DFT results

We ran SevenNet-l3i5 (machine-learned potential) on Al₃As₂GaSb₂ (Pmm2, no. 25) and found that its VRH shear modulus G is 23.25 GPa, its VRH Young's modulus is 61.33 GPa, its VRH Poisson's ratio is 0.319, its theoretical Vickers hardness (Hv, empirical model) is 3.511 GPa, its longitudinal wave velocity of the polycrystalline aggregate is 4.577 km s⁻¹ and its isotropic aggregate VS is 2.361 km s⁻¹.
We ran SevenNet-l3i5 (machine-learned potential) on Br₆CsKSn₂ (P4/mmm, no. 123) and found that its VRH shear modulus G is 7.48 GPa, its VRH Young's modulus is 19.88 GPa, its second-order elastic constant C11 is 42.49 GPa, its second-order elastic constant C12 is 8.02 GPa, its second-order elastic constant C13 is 7.81 GPa and its second-order elastic constant C33 is 42.31 GPa.
We ran PET-MAD-S 1.6 (machine-learned potential) on AgCu2Sn (Fm-3m) and found that its VRH shear modulus G is 24.82 GPa, its VRH Young's modulus is 68.98 GPa, its second-order elastic constant C11 is 111.5 GPa, its second-order elastic constant C12 is 100.4 GPa, its second-order elastic constant C44 is 58.69 GPa and its VRH Poisson's ratio is 0.390.
When In4PAsSb2 (I-4) is calculated with DFT (LDA), the VRH shear modulus G is 25.49 GPa, the VRH Young's modulus is 66.18 GPa, the second-order elastic constant C11 is 77.45 GPa, the second-order elastic constant C12 is 43.16 GPa, the second-order elastic constant C13 is 43.65 GPa and the second-order elastic constant C33 is 76.22 GPa.
When cubic perovskite PbSnO3 (Pm-3m) is calculated with DFT-PBEsol, the VRH shear modulus G is 89.14 GPa, the VRH Young's modulus is 225.0 GPa, the second-order elastic constant C11 is 294.4 GPa, the second-order elastic constant C12 is 89.36 GPa and the second-order elastic constant C44 is 81.18 GPa.
When HfO₁₀Zr₄ (I4/m, no. 87) is calculated with DFT-PBE, the VRH shear modulus G is 105.2 GPa, the VRH Young's modulus is 275.0 GPa, the second-order elastic constant C11 is 470.6 GPa, the second-order elastic constant C12 is 149.8 GPa and the second-order elastic constant C13 is 94.54 GPa.
We ran DFT-PBEsol on Hf₂O₆PbSr (P4/mmm, no. 123) and found that its VRH shear modulus G is 98.54 GPa, its VRH Young's modulus is 249.7 GPa, its second-order elastic constant C11 is 364.2 GPa, its second-order elastic constant C12 is 85.60 GPa and its second-order elastic constant C13 is 85.16 GPa.
When LaNaO₆Ti₂ (P4/mmm, no. 123) is calculated with DFT-PBEsol, the VRH shear modulus G is 99.21 GPa, the VRH Young's modulus is 253.9 GPa, the second-order elastic constant C11 is 348.3 GPa, the second-order elastic constant C12 is 91.71 GPa and the second-order elastic constant C13 is 127.3 GPa.
We ran PET-MAD-S 1.6 (machine-learned potential) on AsGaInN (Cm, no. 8) and found that its VRH shear modulus G is 39.82 GPa, its VRH Young's modulus is 103.8 GPa, its VRH Poisson's ratio is 0.304, its theoretical Vickers hardness (Hv, empirical model) is 6.012 GPa, its longitudinal wave velocity of the polycrystalline aggregate is 4.858 km s⁻¹ and its isotropic aggregate VS is 2.580 km s⁻¹.
As measured, BP (F-43m) has a shear modulus of 157 GPa (polycrystal, derived from nanoindentation modulus and X-ray bulk modulus) and a Young's modulus of 324 GPa. When wurtzite BP (P63mc) is calculated with vdW-DF-C09, the VRH shear modulus G is 156.7 GPa, the VRH Young's modulus is 357.0 GPa, the second-order elastic constant C11 is 396.0 GPa, the second-order elastic constant C12 is 63.58 GPa and the second-order elastic constant C13 is 29.55 GPa.
Experiment gives Mo (Im-3m) a shear modulus of 125.1 GPa (ultrasonic interferometry), a Young's modulus of 330 GPa (annealed), a C11 of 460 GPa (bcc), a C12 of 176 GPa (single crystal, 293 K, ultrasonic), a C44 of 109.2 GPa (bcc, 298 K) and a Poisson's ratio of 0.32 (isotropic). When Mo is calculated with EAM (force field), the VRH shear modulus G is 123.7 GPa, the VRH Young's modulus is 320.4 GPa, the second-order elastic constant C11 is 449.4 GPa, the second-order elastic constant C12 is 167.1 GPa, the second-order elastic constant C44 is 113.2 GPa and the VRH Poisson's ratio is 0.295.
We ran PET-OMat-S+D3(BJ) (machine-learned potential) on Cd₅SeTe₄ (I4̄, no. 82) and found that its VRH shear modulus G is 12.25 GPa, its VRH Young's modulus is 33.46 GPa, its second-order elastic constant C11 is 54.82 GPa, its second-order elastic constant C12 is 32.84 GPa, its second-order elastic constant C13 is 36.97 GPa and its second-order elastic constant C33 is 50.60 GPa.
We ran MACE-MPA-0 (machine-learned potential) on BaHf₂O₆Sr (Amm2, no. 38) and found that its VRH shear modulus G is 70.18 GPa, its VRH Young's modulus is 176.4 GPa, its VRH Poisson's ratio is 0.257, its longitudinal wave velocity of the polycrystalline aggregate is 5.254 km s⁻¹, its isotropic aggregate VS is 3.006 km s⁻¹ and its Debye temperature from elastic wave velocities is 407.8 K.
When Pd₅Ti (F4̄3m, no. 216) is calculated with EAM (force field), the VRH shear modulus G is 44.27 GPa, the VRH Young's modulus is 121.8 GPa, the second-order elastic constant C11 is 207.0 GPa, the second-order elastic constant C12 is 140.3 GPa and the second-order elastic constant C44 is 53.52 GPa.
We ran DFT-PBEsol on antiperovskite OPbSr₃ (Pm3̄m, no. 221) and found that its VRH shear modulus G is 37.78 GPa, its VRH Young's modulus is 89.16 GPa, its second-order elastic constant C11 is 92.43 GPa, its second-order elastic constant C12 is 23.45 GPa, its second-order elastic constant C44 is 40.15 GPa and its VRH Poisson's ratio is 0.180.
When InGaSb2 (P3m1) is calculated with DFT (LDA) (remark: doubtful), the VRH shear modulus G is 19.79 GPa, the VRH Young's modulus is 52.42 GPa, the second-order elastic constant C11 is 79.52 GPa, the second-order elastic constant C12 is 37.99 GPa, the second-order elastic constant C13 is 31.62 GPa and the second-order elastic constant C33 is 85.51 GPa.
When MgO₆Sn₂Zn (R3, no. 146) is calculated with SevenNet-l3i5 (machine-learned potential), the VRH shear modulus G is 56.44 GPa, the VRH Young's modulus is 149.4 GPa, the second-order elastic constant C11 is 264.6 GPa, the second-order elastic constant C12 is 122.8 GPa, the second-order elastic constant C13 is 79.09 GPa and the second-order elastic constant C33 is 202.5 GPa.
When In2AuSb3 (Cm) (Cm order) is calculated with PET-OMat-S (machine-learned potential), the VRH shear modulus G is 5.25 GPa, the VRH Young's modulus is 15.11 GPa, the highest phonon frequency at q = 0 for the cell used in the calculation is 161.9 cm⁻¹, the energy relative to the Imm2 ordering is -6.927 meV atom⁻¹, the VRH Poisson's ratio is 0.439 and the longitudinal wave velocity of the polycrystalline aggregate is 2.743 km s⁻¹.
Experiment gives AlN (P63mc) a shear modulus of 137 GPa (ceramic, 298 K), a Young's modulus of 345 GPa (298 K), a Poisson's ratio of 0.24 (ceramic, substrate material) and a longitudinal speed of sound of 10400 m/s, or 10.4 km/s (single crystal, thickness extensional mode). When AlN (P63/mmc) is calculated with PBE+D3(BJ), the VRH shear modulus G is 196.4 GPa, the VRH Young's modulus is 466.3 GPa, the energy relative to zinc blende is 235.5 meV atom⁻¹, the VRH Poisson's ratio is 0.187 and the longitudinal wave velocity of the polycrystalline aggregate is 11.21 km s⁻¹.
When half-Heusler AuScSn is calculated with PET-MAD-S 1.6 (machine-learned potential), the VRH shear modulus G is 43.89 GPa, the VRH Young's modulus is 113.8 GPa, the second-order elastic constant C11 is 134.3 GPa, the second-order elastic constant C12 is 72.77 GPa, the second-order elastic constant C44 is 55.69 GPa and the VRH Poisson's ratio is 0.297.
When MgSe₂Zn (R3m, no. 160) is calculated with PET-OMat-S (machine-learned potential), the VRH shear modulus G is 20.44 GPa, the VRH Young's modulus is 53.87 GPa and the energy relative to the R3̄m phase is -171.0 meV atom⁻¹.
When Fe₂NaO₄Sc (P4/mmm, no. 123) is calculated with PET-OMat-S (machine-learned potential), the VRH shear modulus G is 30.30 GPa, the VRH Young's modulus is 82.13 GPa, the second-order elastic constant C11 is 276.7 GPa, the second-order elastic constant C12 is 147.5 GPa, the second-order elastic constant C13 is 9.86 GPa and the second-order elastic constant C33 is 112.7 GPa.
In experiments on C (Fd-3m), the Poisson's ratio is 0.069 (isotropic average of measured elastic constants). In experiments on C (cubic, Fd-3m), the shear modulus is 532.23 GPa (298 K, quasi-isotropic). In experiments on C (diamond, Fd-3m), the Young's modulus is 1141 GPa (natural diamond), the Knoop hardness is 7000 kgf/mm² (natural) and the longitudinal speed of sound is 18.2 km/s (298 K). When C (R3̄, no. 148) is calculated with MACE-MPA-0 (machine-learned potential), the VRH shear modulus G is 453.7 GPa, the VRH Young's modulus is 1001 GPa, the energy relative to the P63/mmc phase is 835.0 meV atom⁻¹, the VRH Poisson's ratio is 0.103, the theoretical Vickers hardness (Hv, empirical model) is 68.51 GPa and the longitudinal wave velocity of the polycrystalline aggregate is 16.83 km s⁻¹.
When InMo₄S₈ (F4̄3m, no. 216) is calculated with MACE-MPA-0 (machine-learned potential), the VRH shear modulus G is 43.99 GPa, the VRH Young's modulus is 114.4 GPa, the second-order elastic constant C11 is 145.1 GPa, the second-order elastic constant C12 is 70.30 GPa, the second-order elastic constant C44 is 49.05 GPa and the VRH Poisson's ratio is 0.300.